compound	space group	system	expt.	method	result
AlIr	R-3m	(11-20) surface, 8.4 Å film	-	DFT (LDA)	specific surface energy 2.4 J/m2
Zn<sub>3</sub>SeTe<sub>2</sub>	No. 119	-	-	DFT-PBEsol	unit cell dimension a 4.202 Å; c-axis lattice parameter 17.70 Å
Zn<sub>2</sub>MgO<sub>3</sub>	No. 36	-	Zn2MgO3 (alloy, P63mc): band gap = 3.99 eV (film, optical transmission)	PBE+D3	calculated largest eigenvalue gap in the neighborhood of the Fermi level 1.442 eV; calculated HOMO-LUMO gap 1.442 eV
fluorite-type CoSi<sub>2</sub>	No. 225	-	-	DFT-PBE	electronic DOS in a window of about ±0.4 eV centered on the Fermi energy 0.348 states/eV per atom